DFT results

| compound | space group | case | experiment | method | remark | result |
|---|---|---|---|---|---|---|
| hafnium titanate | Pmmm | +2% (001) biaxial strain, out-of-plane dimension fixed | - | r²SCAN | - | mean in-plane stress, positive in tension 11.63 GPa |
| NiCuAl2 | P4/mmm | - | - | PBEsol | without LO-TO splitting | highest zone-center phonon 361 cm⁻¹ |
| In2GaAs3 | P3m1 | P3m1 atomic arrangement with 17% mixed pairs | - | PBE | - | volume 28 Å³ per atom |
| PrBi2O4I | P4/mmm | under an applied pressure of 8 GPa | PrBi2O4I (P4/mmm) at ambient pressure: volume 18.94 Å³/atom (diffraction) | PET-OMat-S (machine-learned potential) | - | volume 18 Å³ per atom |